Simulation summary

When gamma-gallium selenide (space group R3m) is calculated with PBE+D3(BJ), the volume is 24.5 Å³ per atom. Measurements on GaSe (P63/mmc) find a volume of 24.24 Å³/atom (diffraction).
We ran GGA-PBE on PF4I (space group P4/nmm) (remark: doubtful) and found that its hole mass (harmonic mean over directions) is 2.502 m_e.
When Bi4Mn3FeO12 (space group R3) is calculated with PBE+U, the energy of formation is -1.76 eV per atom.
We ran GGA-PBE on YIn3N4 (space group R-3m) and found that its calculated smallest direct gap is 0.471 eV.
We ran GGA-PBE on trirutile-type lithium hexafluorotitanate (uniaxially strained by -1.5% along [100]) and found that its volume is 11.1 Å³ per atom. When unstrained Li2TiF6 (P42/mnm) is measured, the volume is 10.64 Å³/atom (diffraction).
We ran PET-OMAD-S (machine-learned potential) on Sn3C2Ge (space group I-4m2) and found that its elastic constant C44 is 62.91 GPa, its Poisson's ratio (Hill average) is 0.287, its Vickers hardness (empirical estimate) is 6.952 GPa, its longitudinal speed of sound in a polycrystal is 4.896 km/s, its transverse speed of sound in a polycrystal is 2.678 km/s and its elastic Debye temperature is 330.2 K.
We ran PET-OMat-S (machine-learned potential) on MnFeNi₂ (space group Imm2) (under biaxial strain of -0.5% in the (100) plane) and found that its volume is 11.0 Å³ per atom.
When W3MoO12 (space group Pmm2) (+1.6% biaxial strain in the (001) plane) is calculated with GGA-PBEsol (remark: doubtful), the energy relative to the unstrained cell is 9.891 meV/atom.
We ran GGA-PBE on Ca₂PbHfO₆ (space group I4/m) and found that its volume is 13.9 Å³ per atom.
We ran DFT-LDA on B-niobium pentoxide (space group C2/c) and found that its volume is 11.6 Å³ per atom. Measurements on it find a volume of 11.91 Å³/atom (diffraction).
When ordered Ge₁.₅Sn₁.₅N₄ (space group P6̄) (under biaxial strain of +2.4% in the (0001) plane) is calculated with GGA-PBE, the lattice constant a is 8.716 Å, the lattice constant c is 3.252 Å, the density is 5.325 g/cm³, the mean distance to the nearest neighbour is 1.930 Å, the shortest distance from Ge to its first shell of neighbours is 1.872 Å and the longest distance from Ge to its first shell of neighbours is 1.915 Å.
We ran WC on ordered Cd₀.₅Hg₀.₅S (space group R3m) (uniaxially strained by +0.5% along [112̄0]) and found that its energy relative to the unstrained cell is 0.102 meV/atom and its uniaxial stress, positive in tension is 0.250 GPa.
We ran HSE on YSc₂N₃ (space group P4/mmm) and found that its calculated smallest direct gap is 0.972 eV.
When AlTaC₂ (space group P3m1) is calculated with GGA-PBEsol, the density of states within about 0.4 eV of the Fermi level is 0.109 states/eV per atom.
We ran WC on TaWCN (space group R3m) and found that its density of states within about 0.2 eV of the Fermi level is 0.323 states/eV per atom and its mean Fermi velocity is 6.714 10⁵ m/s.
We ran B3LYP on Hf₂TiSiO₈ (space group I4̄m2) and found that its calculated band gap is 5.73 eV.